Simulation summary

Co2O3 (space group Pbcn) by r²SCAN => magnetic moment 0.00 μB/atom
DyLuIrAu (space group F-43m) by phonons alone in r²SCAN, at 300 K => mean free path of electrons at 300 K in r2SCAN 9.3 nm
TlCdAsSe3 (space group Pmn21) by HSE => computed band gap 2.00 eV
MnCoSi3 (space group Pbcn), (110) surface, no spin by r²SCAN (remark: may be polar) => surface energy 2.03 J/m2
Cs2MgBr2Cl2 (space group I4/mmm), temperature: 300 by Boltzmann equation in PET-MAD, on a structure that the potential relaxed and DFT didn't => share of the lattice thermal conductivity that is tunnelling between modes at 300 K by the Boltzmann equation in a learned potential 11.93 %, share of the heat-carrying phonons' scattering that is by four-phonon collisions at 300 K by the Boltzmann equation in a learned potential 12.8 %, free path beyond which half of the heat is carried at 300 K by the Boltzmann equation in a learned potential 9.8 nm, lattice thermal conductivity along a at 300 K by the Boltzmann equation in a learned potential 1.29 W/(m K), lattice thermal conductivity along b at 300 K by the Boltzmann equation in a learned potential 1.29 W/(m K), lattice thermal conductivity along c at 300 K by the Boltzmann equation in a learned potential 0.46 W/(m K)
Cr2Ti2O7 (space group P-1) by derived from displacements and Berry phases for the dielectric response (r²SCAN+U) => lowest polar vibration 177 cm⁻¹
KAgThS3 (space group Cmcm) by r²SCAN+rVV10 => highest vibration at Γ, without the longitudinal shift 309 cm⁻¹, frequency of the strongest Raman line 280 cm⁻¹, scattering efficiency of the strongest Raman line above 50 cm⁻¹ 282.2 10⁻⁹ per cm and steradian, share of the strongest Raman line in the spectrum's area 50 %, scattering efficiency of all the Raman lines above 50 cm⁻¹, longitudinal ones aside 570.0 10⁻⁹ per cm and steradian
LiTi2Te4 (space group P-3m1) by r²SCAN+rVV10 (remark: the magnetic order is undecided) => largest atomic moment 0.54 μB, magnetisation 0.07 T, size of the spin polarisation at Fermi level 88 %, lead of parallel spins over the best other order 0.0 meV per magnetic atom
Sc2Hf3Si3C (0001) (space group P63/mcm) by r²SCAN => work function 3.25 eV
LaVO4 (space group I41/amd), temperature: 300 by Boltzmann equation in PET-MAD, on a structure that the potential relaxed and DFT didn't => share of the lattice thermal conductivity that is tunnelling between modes at 300 K by the Boltzmann equation in a learned potential 4.48 %, share of the heat-carrying phonons' scattering that is by four-phonon collisions at 300 K by the Boltzmann equation in a learned potential 12.1 %, free path beyond which half of the heat is carried at 300 K by the Boltzmann equation in a learned potential 29.8 nm, lattice thermal conductivity along a at 300 K by the Boltzmann equation in a learned potential 5.78 W/(m K), lattice thermal conductivity along b at 300 K by the Boltzmann equation in a learned potential 5.78 W/(m K), lattice thermal conductivity along c at 300 K by the Boltzmann equation in a learned potential 10.22 W/(m K)
Al6Ge4O15 (space group R3) by r²SCAN => density 4.18 g/cm³, energy above competing phases 32 meV/atom, cohesive energy 5.81 eV/atom
Sc6SiS5 (space group C2/m) by r²SCAN => density 3.48 g/cm³, energy above competing phases 3 meV/atom, cohesive energy 5.55 eV/atom, states at Fermi level 0.42 per eV per atom
Cd4BeSe5 (space group I-4) by r²SCAN+rVV10 => shear modulus 19 GPa, Young's modulus 53 GPa
LuBO3 (space group Imma) by PBE0 => volume 11.2 Å³/atom [measured: LuBO3 (R-3c): volume = 11.31 Å³/atom (diffraction)]
Mg2SnN (space group P63/mmc) by r²SCAN => root-mean-square Fermi velocity 9.80 10⁵ m/s, plasma frequency along a 7.37 eV, plasma frequency along b 7.37 eV, plasma frequency along c 1.88 eV
Mo4ReN3 (space group P3m1) by Meep, on r²SCAN => wire-grid extinction ratio at 365 nm 49.9 dB, wire-grid transmittance at 365 nm 59 %
Ti3TaRe4 (space group Im-3m) by r²SCAN => magnetic moment 0.00 μB/atom
Fe2TiO5 (space group Cmc21) by r²SCAN+U => bulk modulus 190 GPa
Co3Sn3Ge3IrTe6 (space group R-3), temperature: 300, bands: hse06, carriers: electrons, doping: 19 by perturbation theory (r²SCAN) => electronic permittivity, as AMSET was given it 20.6
TeS4O14 (space group P21/c) by r²SCAN+rVV10 => formation energy -1.21 eV/atom
Zr6RuOs2 (space group I4/mmm) by r²SCAN => density 9.92 g/cm³, energy above competing phases 46 meV/atom, cohesive energy 6.66 eV/atom, states at Fermi level 0.93 per eV per atom
B4O3N2 (space group P1) by the Bethe-Salpeter equation (on r²SCAN's bands) => binding energy of the lowest singlet exciton by the Bethe-Salpeter equation 1.101 eV, height of the first bright exciton above the lowest singlet 0.000 meV, separation of the lowest singlet from the first that isn't dark 0.000 meV, total oscillator strength of the first bright exciton 6.63 per nm³, best-polarised oscillator strength of the first bright exciton 19.9 per nm³, height of the lowest singlet exciton above the lowest triplet 215.8 meV
Mg5Al6O14 (space group Pmma) by GGA-PBEsol => shear modulus 111 GPa, Young's modulus 274 GPa
Cs2Ga2O(AsO4)2 (space group P-1) by r²SCAN => density 4.26 g/cm³, energy above competing phases -2 meV/atom, cohesive energy 4.39 eV/atom